First-principles data

crystal & space group & system & theory & remark & result & expt. \\
\hline
ZnB2GeN4 & I-42m & - & N12 & - & bulk modulus K 265 GPa & - \\
Zr2Ni12Si7 & P-3 & -1.2% biaxial strain in the (11-20) plane & DFT-r2SCAN & - & volume 12.1 A^3/atom & - \\
AgCu$_{2}$Br$_{4}$ & #111 & external pressure of 1 GPa & vdW-DF-cx & - & density of states within about 0.2 eV of the Fermi energy 0.922 states/eV per atom & - \\
LaRh$_{2}$Si$_{2}$ & #139 & - & PBEsol+SOC & - & density of states within about 0.4 eV of the Fermi energy 0.528 states/eV per atom & - \\
RaMnTeO6 & P312 & - & SCAN & - & total magnetic moment per atom 0.33 μ_B/atom & - \\
NiO & #156 & - & DFT-r2SCAN & - & volume 11.0 A^3/atom & NiO (Fm-3m): volume = 9.12 Å³/atom (diffraction) \\
SiSSe & #119 & - & DFT (LDA) & - & calculated VBM–CBM gap 0.71 eV & - \\
NbRe & #65 & - & DFT-PBEsol & - & volume 15.8 A^3/atom & - \\
Fe$_{7}$Co & #47 & - & DFT (LDA) & - & total magnetic moment per atom 2.24 μ_B/atom & - \\
Rb$_{2}$AuBi & #63 & - & DFT-r2SCAN & doubtful & hole effective mass (harmonic mean over directions) 1.383 m0 & - \\
pyrite PtP$_{2}$ & - & - & DFT (LDA) & - & volume 15.2 A^3/atom & volume = 15.40 Å³/atom (diffraction) \\
Pb$_{2}$AlBiO$_{6}$ & #225 & - & DFT-PBEsol & without LO-TO splitting & highest optical phonon frequency at Γ 718 1/cm & - \\